Calculated properties

KAsF6 [R-3] by DFT-r2SCAN => volume per atom 13.8 Å3/atom; vs lab value: volume 14.17 Å³/atom (291 K, diffraction)
Li2BiAuSe3 [Cc] by r2SCAN+rVV10 => volume per atom 23.2 Å3/atom
IrSbS [Pca2_1], non-spin-polarized by DFT-r2SCAN => volume per atom 18.7 Å3/atom; vs lab value: IrSbS (Pca21): volume 18.23 Å³/atom (diffraction)
PbPdTe [P2_13] by r2SCAN+rVV10 => volume per atom 24.6 Å3/atom
LiSrAs [Pnma] by DFT-HSE06 => volume per atom 23.1 Å3/atom; vs lab value: volume 23.13 Å³/atom (295 K, diffraction)
HfZrGa [P63/mmc] by DFT-PBEsol => volume per atom 19.1 Å3/atom
CaRhCuZn3 [P-6m2] by DFT-r2SCAN => volume per atom 16.4 Å3/atom
CoSc(BO3)2 [R-3] by r2SCAN+rVV10 => volume per atom 8.8 Å3/atom
BCN [Amm2] by DFT-r2SCAN => volume per atom 9.3 Å3/atom
Tl3(TeO3)F [R3] by DFT-r2SCAN => volume per atom 21.9 Å3/atom
K2Te3 [Immm] by r2SCAN+rVV10 => volume per atom 36.0 Å3/atom; vs lab value: K2Te3 (Pnma): volume 37.70 Å³/atom (diffraction)
MoSe2S2 [R-3] by DFT-r2SCAN => volume per atom 26.3 Å3/atom
KBiS2 [C2/c] by r2SCAN+rVV10 => volume per atom 28.9 Å3/atom; vs lab value: KBiS2 (R-3m): volume 27.18 Å³/atom (293 K, diffraction)
cubic Laves phase HfV2 by DFT-r2SCAN => volume per atom 16.6 Å3/atom; vs lab value: volume 16.80 Å³/atom (diffraction)
SrPtB [P-6m2] by DFT-PBEsol => volume per atom 18.6 Å3/atom
NbOI3 [C2] by r2SCAN+rVV10 => volume per atom 31.3 Å3/atom